Relaxed structures from a DFT study of Ag on Ti's site in PbTiO3 (P4mm)

They can include metastable forms and reference structures, such as a clean host or a free molecule. Learned potentials proposed many of the starting structures, and made any amorphous part.

A periodic cell (AgO36Pb12Ti11, charge -3), relaxed in r2SCAN with forces of up to 0.20 eV/Å left:
60
Lattice="7.6846 -3.8423 4.4826 3.8423 7.6846 -4.4826 -3.8423 7.6846 4.4826" pbc="T T T"
O 3.835 5.714 -2.868
Ti 5.774 5.745 -2.399
O 1.96 1.95 -0.714
O 1.931 5.828 -0.709
O 5.78 5.848 -0.622
O 2.009 9.588 -0.62
Pb -0.001 11.561 0.041
Pb 0.053 0.057 0.086
Pb 0.066 3.795 0.102
Pb 3.772 3.798 0.12
Pb 7.685 3.85 0.057
Pb 0.021 7.643 0.069
Pb 3.928 7.74 0.114
Pb 7.607 7.739 0.126
O 5.79 9.6 0.141
Pb 3.916 11.462 0.108
O 1.912 -0.179 1.49
O -0.18 1.923 1.471
O 4.006 1.934 1.537
O 1.922 4.033 1.506
O 7.68 1.907 1.616
O 9.561 3.843 1.609
O 1.919 7.698 1.641
O 0 9.592 1.6
O 1.914 11.496 1.639
O 5.787 -0.003 1.666
O 5.805 3.859 1.682
O 0.007 5.807 1.655
O 3.871 5.798 1.704
O 7.658 5.773 1.676
O 3.8 9.591 1.815
O 5.776 7.638 1.864
Ti 9.613 1.935 2.018
Ti 5.768 1.928 2.121
Ti 1.937 5.781 2.134
Ti 9.591 5.775 2.085
Ti 1.904 9.607 2.121
Ti 5.771 9.614 2.134
Ti 5.757 5.734 2.195
Ag 1.885 1.915 2.467
O 5.661 -1.833 3.905
O 5.707 1.943 3.901
O -1.825 5.657 3.904
O 1.925 5.677 3.907
O 1.911 9.606 3.876
O 5.754 5.688 3.962
O 5.726 9.579 3.971
Pb 3.842 7.716 4.548
Pb 3.76 3.748 4.625
Pb -0.065 7.756 4.607
O 5.747 7.671 6.082
O 5.739 0.027 6.153
O 5.768 3.826 6.152
O 0.019 5.721 6.151
O 3.827 5.749 6.155
O 3.89 1.935 6.36
O 1.921 3.882 6.35
Ti 5.754 5.75 6.495
Ti 5.801 1.898 6.635
Ti 1.898 5.8 6.635

A periodic cell (AgO36Pb12Ti11, charge -1), relaxed in r2SCAN:
60
Lattice="7.6846 -3.8423 4.4826 3.8423 7.6846 -4.4826 -3.8423 7.6846 4.4826" pbc="T T T"
Pb 3.82 7.665 -4.45
O 3.849 5.747 -2.851
Ti 5.783 5.733 -2.37
O 1.934 1.919 -0.734
O 1.938 5.737 -0.649
O 5.757 5.788 -0.607
O 1.971 9.596 -0.618
O 5.741 9.581 -0.039
Pb -0.005 11.553 0.047
Pb -0.014 3.845 0.058
Pb 7.71 3.834 0.07
Pb 3.832 3.864 0.07
Pb 0.017 7.675 0.073
Pb 3.953 7.794 0.095
Pb 7.586 7.782 0.108
Pb 3.941 11.435 0.096
O 1.911 -0.062 1.621
O 5.77 0.007 1.648
O -0.067 1.918 1.601
O 3.892 1.915 1.637
O 7.684 1.915 1.647
O 9.594 3.84 1.639
O 1.909 3.901 1.624
O 0.016 5.77 1.641
O 0.005 9.601 1.603
O 5.77 3.839 1.663
O 3.851 5.758 1.692
O 7.673 5.753 1.688
O 1.909 7.691 1.691
O 1.91 11.52 1.681
O 5.764 7.637 1.803
O 3.794 9.604 1.789
Ag 1.91 1.919 1.946
Ti 5.777 1.923 2.107
Ti 9.625 1.919 2.075
Ti 1.939 5.795 2.127
Ti 9.574 5.774 2.104
Ti 1.892 9.613 2.147
Ti 5.765 9.611 2.07
Ti 5.754 5.733 2.171
O 5.775 -1.886 3.91
O 5.749 1.909 3.87
O 1.905 5.726 3.886
O 5.767 5.719 3.933
O -1.864 5.774 3.905
O 1.875 9.621 3.913
O 5.756 9.619 3.895
Pb 3.859 7.709 4.536
Pb 3.752 3.753 4.577
Pb -0.012 7.67 4.553
O 5.771 3.816 6.111
O 3.822 5.763 6.114
O 5.761 7.688 6.077
O 5.761 0.012 6.159
O 0.009 5.759 6.169
O 3.883 1.922 6.265
O 1.918 3.882 6.262
Ti 5.747 5.742 6.488
Ti 5.797 1.913 6.625
Ti 1.919 5.795 6.628

A periodic cell (AgO36Pb12Ti11, charge -1, atomic moments summing to 1.9 μB), relaxed in r2SCAN with forces of up to 0.15 eV/Å left:
60
Lattice="7.6846 -3.8423 4.4826 3.8423 7.6846 -4.4826 -3.8423 7.6846 4.4826" pbc="T T T"
Pb 3.842 7.691 -4.396
O 3.833 5.724 -2.827
Ti 5.771 5.719 -2.365
O 1.928 1.926 -0.652
O 1.922 5.775 -0.626
O 5.763 5.775 -0.6
O 1.933 9.601 -0.603
Pb 0.005 3.831 0.103
Pb 3.814 3.835 0.108
Pb 7.684 3.847 0.075
Pb 0.001 7.672 0.083
Pb 3.893 7.724 0.07
Pb 7.637 7.728 0.074
Pb -0.003 11.533 0.068
Pb 3.89 11.488 0.073
O 1.912 -0.129 1.593
O -0.13 1.913 1.592
O 3.966 1.917 1.614
O 7.696 1.907 1.636
O 1.918 3.973 1.609
O 0.001 9.602 1.645
O 1.919 11.504 1.647
O 5.791 -0.011 1.676
O 9.568 3.831 1.655
O 5.793 3.854 1.683
O -0.001 5.798 1.674
O 3.858 5.791 1.693
O 7.663 5.771 1.653
O 1.92 7.705 1.657
O 5.771 7.676 1.715
O 3.831 9.6 1.706
Ag 1.913 1.918 2.097
Ti 5.8 1.922 2.13
Ti 9.616 1.921 2.103
Ti 1.93 5.807 2.138
Ti 5.755 5.752 2.149
Ti 9.56 5.769 2.115
Ti 1.911 9.608 2.126
Ti 5.763 9.605 2.114
O 5.755 -1.912 3.888
O 5.772 1.924 3.895
O -1.898 5.742 3.887
O 1.92 5.755 3.901
O 5.778 5.755 3.911
O 1.923 9.612 3.882
O 5.769 9.606 3.882
O 1.922 1.904 4.228
Pb 3.805 3.798 4.569
Pb -0.021 7.691 4.59
Pb 3.843 7.682 4.565
O 5.758 3.838 6.14
O 3.839 5.747 6.136
O 5.75 7.679 6.118
O 5.739 0.018 6.159
O 3.853 1.93 6.187
O 1.924 3.848 6.187
O 0.014 5.728 6.16
Ti 5.779 1.916 6.612
Ti 1.92 5.774 6.613
Ti 5.759 5.756 6.56

A periodic cell (AgO36Pb12Ti11, charge +1), relaxed in r2SCAN with forces of up to 0.13 eV/Å left:
60
Lattice="7.6846 -3.8423 4.4826 3.8423 7.6846 -4.4826 -3.8423 7.6846 4.4826" pbc="T T T"
Pb 3.815 7.684 -4.391
O 3.828 5.732 -2.844
Ti 5.773 5.716 -2.378
O 1.957 1.929 -0.691
O 1.952 5.811 -0.636
O 5.773 5.765 -0.622
O 1.92 9.558 -0.574
Pb 3.826 3.814 -0.061
Pb -0.055 3.828 0.108
Pb 7.666 3.852 0.07
Pb -0.003 7.63 0.082
Pb 3.818 7.64 0.065
Pb 7.596 7.8 0.149
Pb 0.053 11.553 0.087
O 3.893 1.897 1.517
O 1.903 3.898 1.517
O 3.833 5.75 1.539
O 1.936 -0.069 1.619
O -0.07 1.94 1.641
O 5.723 3.832 1.576
O -0.015 9.539 1.611
O 5.764 0.003 1.741
O 7.64 1.933 1.733
O 9.587 3.844 1.663
O 0.001 5.783 1.734
O 1.964 7.645 1.662
O 3.862 9.606 1.658
O 1.886 11.492 1.68
O 7.621 5.735 1.803
O 5.73 7.658 1.774
Ag 1.921 1.918 1.921
Ti 9.581 1.932 2.085
Ti 5.72 1.968 2.136
Ti 1.966 5.723 2.111
Ti 5.686 5.686 2.127
Ti 1.944 9.581 2.079
Ti -1.894 5.708 2.246
Ti 9.534 5.749 2.154
Ti 5.753 9.583 2.21
O 1.947 9.572 3.839
O 5.506 2.119 3.896
O 5.403 5.415 3.884
O 2.132 5.513 3.869
O 5.712 -1.847 4.008
O -1.868 5.711 4.003
O 5.668 9.581 3.981
O 2.414 2.399 4.284
Pb 0.183 3.777 4.571
Pb 0.004 7.665 4.568
Pb 3.787 7.699 4.582
Pb 3.823 3.827 4.882
O 5.671 3.795 6.137
O 3.8 5.686 6.141
O 5.719 7.663 6.121
O 5.731 0.014 6.197
O 0.023 5.728 6.17
O 3.863 1.897 6.429
O 1.918 3.877 6.401
Ti 5.789 5.781 6.545
Ti 1.864 5.801 6.731

A periodic cell (AgO36Pb12Ti11, charge +1, atomic moments summing to 1.9 μB), relaxed in r2SCAN with forces of up to 0.18 eV/Å left:
60
Lattice="7.6846 -3.8423 4.4826 3.8423 7.6846 -4.4826 -3.8423 7.6846 4.4826" pbc="T T T"
Pb 3.832 7.694 -4.347
O 3.82 5.711 -2.821
Ti 5.765 5.712 -2.367
O 1.934 1.919 -0.615
O 1.945 5.848 -0.62
O 5.784 5.766 -0.609
O 1.912 9.566 -0.568
Pb 3.814 3.806 -0.028
Pb -0.032 3.804 0.136
Pb 7.663 3.842 0.07
Pb -0.005 7.639 0.098
Pb 3.81 7.638 0.05
Pb 7.621 7.721 0.144
Pb 0.033 11.54 0.111
Pb 3.933 11.493 0.09
O 3.962 1.899 1.483
O 1.91 3.964 1.481
O 3.845 5.773 1.541
O 1.937 -0.119 1.605
O -0.126 1.944 1.627
O 5.743 3.839 1.584
O 3.872 9.614 1.647
O 7.647 1.92 1.73
O 9.568 3.835 1.673
O 1.969 7.66 1.657
O -0.021 9.546 1.661
O 1.893 11.483 1.654
O 5.773 -0.016 1.759
O 7.617 5.744 1.764
O -0.01 5.796 1.757
O 5.746 7.668 1.767
Ag 1.942 1.942 2.102
Ti 9.577 1.932 2.105
Ti 5.733 1.971 2.146
Ti 1.971 5.737 2.117
Ti 5.691 5.688 2.115
Ti 1.945 9.577 2.088
Ti 9.534 5.744 2.154
Ti 5.739 9.566 2.224
O 1.978 9.567 3.84
O 5.491 2.174 3.908
O 5.414 5.422 3.879
O 2.183 5.5 3.877
O 5.692 -1.89 3.971
O -1.918 5.684 3.966
O 5.692 9.579 3.981
O 2.41 2.4 4.111
Pb -0.023 7.682 4.596
Pb 3.792 7.688 4.603
Pb 3.854 3.859 4.856
O 5.696 0.02 6.177
O 5.682 3.816 6.165
O 0.025 5.689 6.153
O 3.815 5.69 6.165
O 5.715 7.654 6.166
O 3.833 1.943 6.287
O 1.955 3.84 6.272
Ti 5.782 5.779 6.608
Ti 5.782 1.872 6.696
Ti 1.869 5.788 6.7

A periodic cell (AgO36Pb12Ti11, charge +3), relaxed in r2SCAN with forces of up to 0.18 eV/Å left:
60
Lattice="7.6846 -3.8423 4.4826 3.8423 7.6846 -4.4826 -3.8423 7.6846 4.4826" pbc="T T T"
O 3.845 5.74 -2.871
Ti 5.738 5.734 -2.4
O 2.137 1.887 -0.653
O 5.736 5.715 -0.636
O 2.019 5.822 -0.633
O 1.985 9.57 -0.626
Pb 3.806 3.946 -0.065
Pb 0.043 11.52 0.047
Pb 7.605 3.843 0.083
Pb 0.027 7.639 0.062
Pb 3.778 7.658 0.091
Pb 3.811 11.485 0.077
Pb 7.636 7.624 0.165
O -0.144 1.897 1.433
O 1.842 3.923 1.543
O 1.949 -0.064 1.572
O 9.569 3.827 1.639
O 3.827 5.755 1.554
O 0.014 9.561 1.598
O 1.9 11.5 1.605
O 5.588 0.069 1.71
O 7.67 1.883 1.744
O 5.657 3.774 1.675
O 1.987 7.67 1.692
O 3.881 9.649 1.694
O 7.586 5.702 1.787
O 0.003 5.843 1.751
O 5.723 7.655 1.826
Ag 1.765 1.93 1.866
Ti 9.634 1.944 2.078
Ti 1.948 5.726 2.126
Ti 9.526 5.724 2.107
Ti 1.933 9.585 2.122
Ti 5.863 1.931 2.23
Ti 5.653 5.683 2.163
Ti 5.75 9.548 2.258
O 3.645 2.072 2.463
O 3.252 2.367 3.788
O 5.557 -1.895 3.905
O 5.401 5.534 3.938
O 2.179 5.573 3.902
O -1.881 5.733 3.866
O 1.855 9.606 3.875
O 5.914 1.922 3.98
O 5.699 9.614 4.011
Pb -0.108 7.554 4.418
Pb 7.624 0.034 4.496
Pb 7.63 11.479 4.485
Pb 3.786 7.725 4.567
Pb 3.827 4.107 4.925
O 5.709 -0.011 6.143
O 1.978 3.848 6.138
O 5.657 3.86 6.11
O -0.024 5.678 6.068
O 5.779 7.684 6.147
O 3.803 1.952 6.277
O 3.784 5.837 6.271
Ti 5.754 1.867 6.579
Ti 1.793 5.842 6.642
Ti 5.848 5.824 6.582

A periodic cell (AgO36Pb12Ti11, charge -2, atomic moments summing to 1 μB), relaxed in r2SCAN:
60
Lattice="7.6846 -3.8423 4.4826 3.8423 7.6846 -4.4826 -3.8423 7.6846 4.4826" pbc="T T T"
Pb 3.846 7.694 -4.412
O 3.837 5.723 -2.855
Ti 5.778 5.728 -2.373
O 1.94 1.931 -0.72
O 1.925 5.759 -0.669
O 5.757 5.794 -0.603
O 1.973 9.594 -0.612
O 5.749 9.581 -0.024
Pb 0.001 11.55 0.036
Pb 0.014 3.826 0.093
Pb 3.808 3.838 0.11
Pb 7.7 3.839 0.057
Pb 0.014 7.667 0.067
Pb 3.953 7.783 0.095
Pb 7.595 7.771 0.107
Pb 3.934 11.445 0.094
O 1.905 -0.138 1.588
O -0.139 1.915 1.572
O 3.966 1.921 1.618
O 7.69 1.906 1.62
O 9.572 3.833 1.633
O 1.912 3.983 1.598
O -0.002 9.6 1.6
O 1.908 11.505 1.646
O 5.788 -0.002 1.657
O 5.794 3.845 1.67
O 0.008 5.796 1.655
O 3.861 5.782 1.698
O 7.665 5.761 1.661
O 1.912 7.701 1.656
O 5.775 7.643 1.797
O 3.799 9.602 1.777
Ag 1.907 1.921 2.118
Ti 5.784 1.922 2.121
Ti 9.617 1.919 2.057
Ti 1.939 5.801 2.137
Ti 9.572 5.774 2.102
Ti 1.895 9.61 2.124
Ti 5.769 9.611 2.073
Ti 5.76 5.735 2.162
O 5.746 -1.882 3.893
O 5.753 1.917 3.893
O -1.866 5.741 3.893
O 1.911 5.729 3.903
O 5.774 5.716 3.925
O 1.894 9.617 3.885
O 5.752 9.605 3.893
Pb 3.847 7.706 4.529
Pb 3.759 3.755 4.586
Pb -0.035 7.703 4.592
O 5.765 3.824 6.117
O 3.827 5.753 6.113
O 5.751 7.678 6.071
O 5.743 0.02 6.159
O 0.014 5.735 6.165
O 3.882 1.931 6.261
O 1.922 3.877 6.258
Ti 5.749 5.747 6.496
Ti 5.796 1.912 6.616
Ti 1.916 5.794 6.616

A periodic cell (AgO36Pb12Ti11, atomic moments summing to 0.9 μB), relaxed in r2SCAN with forces of up to 0.18 eV/Å left:
60
Lattice="7.6846 -3.8423 4.4826 3.8423 7.6846 -4.4826 -3.8423 7.6846 4.4826" pbc="T T T"
Pb 3.837 7.688 -4.465
O 3.854 5.75 -2.863
Ti 5.766 5.763 -2.346
O 1.929 1.911 -0.727
O 2.011 5.824 -0.636
O 5.702 5.843 -0.581
O 2.029 9.551 -0.595
O 5.588 9.416 -0.075
Pb -0.026 3.842 0.059
Pb 7.697 3.837 0.099
Pb 3.832 3.873 0.078
Pb 0.033 7.667 0.072
Pb 7.613 7.726 0.109
Pb 3.876 11.461 0.109
Pb 0.01 11.568 0.068
Pb 3.913 7.748 0.237
O 1.906 -0.053 1.615
O -0.056 1.931 1.587
O 9.608 3.852 1.623
O 0.013 9.584 1.62
O 5.786 0.003 1.665
O 3.897 1.906 1.668
O 7.695 1.936 1.664
O 5.757 3.846 1.68
O 1.923 3.913 1.656
O 7.683 5.748 1.726
O 0.016 5.785 1.66
O 3.851 5.787 1.687
O 1.939 7.698 1.687
O 1.902 11.529 1.713
O 3.794 9.607 1.836
Ag 1.915 1.926 1.931
O 5.764 7.635 1.856
Ti 5.78 1.92 2.13
Ti 9.641 1.941 2.085
Ti 9.6 5.76 2.126
Ti 5.768 9.613 2.136
Ti 5.771 5.732 2.202
Ti 1.917 5.785 2.154
Ti 1.888 9.629 2.184
O 5.799 -1.883 3.892
O 5.772 1.9 3.89
O -1.89 5.76 3.888
O 1.904 5.757 3.909
O 1.858 9.619 3.944
O 5.777 9.628 3.929
O 5.739 5.678 3.964
Pb 3.833 3.834 4.603
Pb -0.011 7.678 4.558
Pb 3.858 7.721 4.556
O 5.748 3.813 6.103
O 3.826 5.742 6.094
O 5.764 7.698 6.107
O 5.773 0.001 6.171
O 3.85 1.906 6.203
O 1.915 3.85 6.208
O -0.002 5.763 6.196
Ti 5.765 5.758 6.5
Ti 5.784 1.907 6.611
Ti 1.912 5.79 6.614

A periodic cell (AgO36Pb12Ti11, atomic moments summing to 2.8 μB), relaxed in r2SCAN with forces of up to 0.14 eV/Å left:
60
Lattice="7.6846 -3.8423 4.4826 3.8423 7.6846 -4.4826 -3.8423 7.6846 4.4826" pbc="T T T"
Pb 3.86 7.708 -4.424
O 3.842 5.727 -2.839
Ti 5.759 5.751 -2.343
O 1.921 1.922 -0.643
O 5.712 5.85 -0.573
O 1.997 5.855 -0.619
O 2.005 9.55 -0.589
O 5.54 9.353 -0.303
Pb 0.006 3.83 0.107
Pb 3.824 3.839 0.116
Pb 7.681 3.846 0.099
Pb 0.004 7.673 0.084
Pb 7.655 7.691 0.098
Pb 0.008 11.543 0.086
Pb 3.848 11.503 0.101
Pb 3.869 7.7 0.198
O 1.91 -0.121 1.579
O -0.118 1.921 1.567
O 3.967 1.917 1.63
O 9.58 3.841 1.64
O 1.932 3.977 1.623
O 5.798 -0.008 1.691
O 7.704 1.924 1.657
O 5.785 3.862 1.698
O 0.003 5.808 1.683
O 3.858 5.811 1.688
O 7.672 5.775 1.681
O 1.939 7.706 1.663
O 0.008 9.591 1.66
O 3.833 9.595 1.746
O 1.922 11.514 1.676
O 5.769 7.678 1.764
Ag 1.92 1.925 2.102
Ti 9.634 1.941 2.1
Ti 9.588 5.757 2.125
Ti 5.803 1.921 2.154
Ti 5.768 5.749 2.176
Ti 1.91 5.802 2.164
Ti 1.909 9.62 2.152
Ti 5.771 9.612 2.161
O 5.765 -1.901 3.885
O 5.787 1.921 3.915
O -1.911 5.734 3.878
O 5.754 5.73 3.938
O 1.92 5.773 3.923
O 1.921 9.608 3.907
O 5.785 9.613 3.924
Pb 3.851 3.852 4.616
Pb -0.014 7.701 4.593
Pb 3.842 7.695 4.581
O 5.74 3.839 6.13
O 3.841 5.737 6.125
O 5.757 7.687 6.146
O 5.754 0.011 6.172
O 3.834 1.919 6.164
O 1.919 3.832 6.171
O 0.004 5.736 6.186
Ti 5.77 1.911 6.604
Ti 1.912 5.774 6.612
Ti 5.77 5.768 6.571

A periodic cell (AgO36Pb12Ti11, charge +2, atomic moments summing to 0.9 μB), relaxed in r2SCAN with forces of up to 0.21 eV/Å left:
60
Lattice="7.6846 -3.8423 4.4826 3.8423 7.6846 -4.4826 -3.8423 7.6846 4.4826" pbc="T T T"
Pb 3.815 7.668 -4.378
O 3.834 5.723 -2.808
Ti 5.768 5.708 -2.354
O 1.925 1.913 -0.629
O 5.787 5.75 -0.6
O 1.94 5.811 -0.6
O 1.913 9.564 -0.558
Pb 3.834 3.823 -0.066
Pb -0.055 3.818 0.105
Pb 7.673 3.84 0.081
Pb -0.012 7.638 0.096
Pb 3.803 7.642 0.06
Pb 7.622 7.715 0.136
Pb 0.033 11.54 0.121
Pb 3.929 11.485 0.089
O 3.893 1.891 1.511
O 1.903 3.891 1.512
O 3.832 5.747 1.536
O 1.936 -0.056 1.645
O 5.723 3.826 1.568
O -0.058 1.941 1.659
O 7.644 1.93 1.75
O 9.597 3.839 1.688
O -0.009 5.772 1.744
O 1.965 7.648 1.686
O -0.016 9.547 1.662
O 3.865 9.607 1.663
O 1.895 11.491 1.687
O 5.764 -0.011 1.753
O 7.626 5.722 1.789
O 5.745 7.655 1.771
Ag 1.936 1.933 1.94
Ti 9.58 1.926 2.121
Ti 5.731 1.969 2.136
Ti 1.97 5.73 2.112
Ti 5.682 5.678 2.111
Ti 1.936 9.572 2.114
Ti 9.53 5.741 2.171
Ti 5.73 9.554 2.233
O 5.496 2.168 3.891
O 5.395 5.4 3.87
O 2.166 5.511 3.865
O 1.947 9.563 3.87
O 5.725 -1.906 3.972
O -1.921 5.713 3.967
O 5.706 9.586 3.987
O 2.409 2.384 4.07
Pb -0.004 7.648 4.568
Pb 3.796 7.683 4.599
Pb 3.862 3.852 4.843
O 5.708 0.006 6.183
O 1.948 3.83 6.241
O 5.687 3.807 6.158
O 0.018 5.708 6.156
O 3.81 5.688 6.153
O 5.718 7.658 6.164
O 3.825 1.936 6.254
Ti 5.779 5.775 6.599
Ti 5.785 1.868 6.694
Ti 1.871 5.786 6.696

A periodic cell (AgO36Pb12Ti11, charge +3), relaxed in r2SCAN with forces of up to 0.19 eV/Å left:
60
Lattice="7.6846 -3.8423 4.4826 3.8423 7.6846 -4.4826 -3.8423 7.6846 4.4826" pbc="T T T"
Pb 3.796 7.711 -4.415
O 3.838 5.717 -3.091
Ti 5.702 5.657 -2.508
O 2.36 2.32 -0.782
O 2.306 5.466 -0.77
O 5.362 5.351 -0.75
O 1.984 9.505 -0.586
Pb -0.021 3.839 0.109
Pb 3.866 3.84 0.132
Pb 7.631 3.857 0.092
Pb -0.001 7.615 0.063
Pb 3.843 7.623 0.06
O -0.003 9.555 1.393
O 1.889 11.491 1.436
O 3.898 1.978 1.524
O 2.003 3.896 1.502
O 3.841 5.721 1.548
O -0.045 1.973 1.623
O 5.679 3.83 1.617
O 1.934 -0.076 1.724
O 9.643 3.806 1.687
O 0.052 5.738 1.719
O 1.981 7.654 1.692
O 3.842 9.643 1.698
O 5.708 0.033 1.774
O 7.648 1.936 1.796
O 5.715 7.654 1.832
Ag 1.933 1.93 1.94
O 7.607 5.687 1.878
Ti 9.657 1.871 1.963
Ti 1.892 9.661 1.978
Ti 9.565 5.725 2.147
Ti 5.767 1.944 2.222
Ti 5.704 5.711 2.211
Ti 1.964 5.772 2.164
Ti 5.708 9.608 2.239
Ti -1.855 5.721 2.252
O 1.608 9.935 3.726
O 2.113 5.585 3.92
O 5.564 2.034 3.983
O 5.405 5.447 3.962
O -1.777 5.759 4.004
O 5.62 9.646 4
O 5.682 -1.846 4.068
O 2.48 2.418 4.326
Pb 7.74 7.707 4.33
Pb 0.185 3.789 4.543
Pb -0.008 7.686 4.608
Pb 3.745 7.664 4.59
Pb 3.793 0.208 4.66
Pb 3.811 3.872 5.013
O 5.736 7.662 5.891
O 5.72 0.016 6.241
O 5.725 3.837 6.181
O 3.824 5.755 6.22
O -0.015 5.703 6.255
O 1.951 3.908 6.435
O 3.876 1.913 6.489
Ti 5.876 5.868 6.467
Ti 1.817 5.816 6.794

A periodic cell (AgO36Pb12Ti11, charge +3), relaxed in HSE06:
60
Lattice="7.6846 -3.8423 4.4826 3.8423 7.6846 -4.4826 -3.8423 7.6846 4.4826" pbc="T T T"
O 3.847 5.747 -2.875
Ti 5.734 5.74 -2.392
O 2.101 1.895 -0.682
O 5.72 5.698 -0.669
O 2.024 5.81 -0.665
O 1.971 9.565 -0.647
Pb 11.464 3.805 0.032
Pb 3.81 3.952 -0.044
Pb 7.612 3.844 0.104
Pb 0.026 7.635 0.103
Pb 3.789 7.661 0.132
Pb 0.045 11.524 0.08
Pb 3.825 11.48 0.111
Pb 7.637 7.641 0.208
O -0.134 1.89 1.453
O 3.83 5.738 1.548
O 1.953 -0.05 1.589
O 9.568 3.826 1.638
O 1.824 3.917 1.55
O 0.009 9.557 1.606
O 1.901 11.505 1.601
O 5.593 0.073 1.704
O 7.676 1.884 1.74
O 5.674 3.769 1.66
O 1.993 7.665 1.687
O 3.884 9.649 1.69
O 7.59 5.703 1.785
O -0.004 5.845 1.752
O 5.715 7.649 1.831
Ag 1.769 1.938 1.872
Ti 9.636 1.943 2.084
Ti 1.942 5.719 2.133
Ti 9.528 5.718 2.127
Ti 1.933 9.585 2.125
Ti 5.878 1.928 2.232
Ti 5.654 5.667 2.17
Ti 5.75 9.542 2.255
O 3.632 2.11 2.48
O 3.239 2.396 3.776
O -1.877 5.748 3.842
O 1.87 9.604 3.835
O 5.572 -1.889 3.862
O 5.919 1.92 3.946
O 5.374 5.494 3.9
O 2.173 5.576 3.864
O 5.701 9.617 3.971
Pb -0.117 7.549 4.447
Pb 7.621 0.025 4.532
Pb 3.796 7.732 4.586
Pb 3.824 4.092 4.951
O 1.992 3.847 6.116
O 5.642 3.858 6.097
O -0.02 5.687 6.063
O 5.783 7.683 6.135
O 5.715 -0.01 6.152
O 3.783 5.841 6.231
O 3.805 1.934 6.276
Ti 5.752 1.866 6.592
Ti 5.849 5.832 6.59
Ti 1.795 5.853 6.637

A periodic cell (AgO36Pb12Ti11, charge +2, net moment 1 μB), relaxed in HSE06:
60
Lattice="7.6846 -3.8423 4.4826 3.8423 7.6846 -4.4826 -3.8423 7.6846 4.4826" pbc="T T T"
Pb 3.805 7.667 -4.339
O 3.83 5.726 -2.806
Ti 5.761 5.718 -2.349
O 1.922 1.907 -0.676
O 5.777 5.736 -0.633
O 1.937 5.8 -0.63
O 1.906 9.564 -0.581
Pb 3.847 3.83 -0.036
Pb -0.053 3.818 0.135
Pb 7.664 3.837 0.124
Pb 0 7.629 0.122
Pb 3.804 7.634 0.109
Pb 0.036 11.548 0.149
Pb 3.921 11.496 0.119
Pb 7.629 7.7 0.183
O 3.88 1.888 1.519
O 1.909 3.877 1.521
O 3.837 5.744 1.537
O 5.717 3.824 1.573
O 1.94 -0.052 1.659
O 5.76 -0.017 1.742
O -0.053 1.951 1.672
O 9.596 3.84 1.696
O -0.014 5.762 1.744
O 1.964 7.643 1.683
O -0.017 9.544 1.655
O 3.872 9.613 1.668
O 1.895 11.496 1.674
O 7.637 1.931 1.755
O 7.62 5.718 1.797
O 5.739 7.652 1.789
Ag 1.931 1.927 1.883
Ti 9.574 1.929 2.132
Ti 1.969 5.719 2.123
Ti 5.671 5.662 2.141
Ti 1.939 9.573 2.111
Ti 5.722 1.966 2.156
Ti 9.531 5.733 2.188
Ti 5.727 9.548 2.244
O 2.155 5.544 3.834
O 1.943 9.569 3.826
O 5.714 -1.908 3.918
O 5.523 2.147 3.868
O 5.368 5.368 3.856
O -1.924 5.711 3.916
O 2.5 2.48 4.049
O 5.708 9.595 3.96
Pb 0.002 7.653 4.596
Pb 3.789 7.69 4.627
Pb 3.88 3.871 4.901
O 5.679 3.804 6.137
O 3.812 5.687 6.131
O 5.698 -0.004 6.181
O 3.816 1.94 6.23
O 1.967 3.825 6.21
O 0.014 5.7 6.152
O 5.719 7.661 6.157
Ti 5.793 5.789 6.595
Ti 5.784 1.855 6.681
Ti 1.862 5.787 6.682

A periodic cell (AgO36Pb12Ti11, charge +1), relaxed in HSE06 with forces of up to 0.15 eV/Å left:
60
Lattice="7.6846 -3.8423 4.4826 3.8423 7.6846 -4.4826 -3.8423 7.6846 4.4826" pbc="T T T"
Pb 3.807 7.678 -4.346
O 3.824 5.73 -2.848
Ti 5.77 5.721 -2.376
O 1.944 1.917 -0.732
O 5.767 5.746 -0.66
O 1.943 5.797 -0.67
O 1.916 9.563 -0.602
Pb 3.844 3.828 -0.023
Pb -0.061 3.836 0.136
Pb 7.66 3.854 0.114
Pb -0.002 7.625 0.103
Pb 3.822 7.635 0.112
Pb 0.051 11.557 0.114
Pb 7.599 7.807 0.192
O 3.887 1.889 1.516
O 1.904 3.889 1.517
O 3.835 5.749 1.54
O 1.933 -0.053 1.634
O 5.721 3.83 1.583
O 1.965 7.647 1.65
O -0.018 9.535 1.61
O 5.772 -0.007 1.729
O -0.056 1.947 1.653
O 7.638 1.935 1.725
O 9.591 3.844 1.667
O -0.006 5.784 1.728
O 3.868 9.609 1.652
O 1.887 11.495 1.669
O 7.621 5.732 1.808
O 5.726 7.66 1.773
Ag 1.925 1.923 1.878
Ti 9.573 1.93 2.092
Ti 5.719 1.958 2.147
Ti 1.96 5.719 2.113
Ti 1.947 9.582 2.079
Ti -1.895 5.696 2.247
Ti 5.681 5.679 2.153
Ti 9.534 5.746 2.167
Ti 5.751 9.584 2.231
O 2.101 5.559 3.83
O 1.947 9.575 3.796
O 5.55 2.075 3.865
O 5.407 5.418 3.865
O 5.707 -1.837 3.974
O -1.857 5.718 3.966
O 5.667 9.576 3.957
O 2.47 2.458 4.249
Pb 0.19 3.782 4.601
Pb 0.014 7.656 4.595
Pb 3.785 7.695 4.598
Pb 3.819 3.829 4.94
O 5.654 3.79 6.108
O 3.796 5.67 6.115
O 5.713 7.659 6.117
O 5.729 0.009 6.201
O 0.018 5.73 6.169
O 3.861 1.892 6.434
O 1.914 3.877 6.408
Ti 5.795 5.789 6.543
Ti 1.851 5.8 6.735
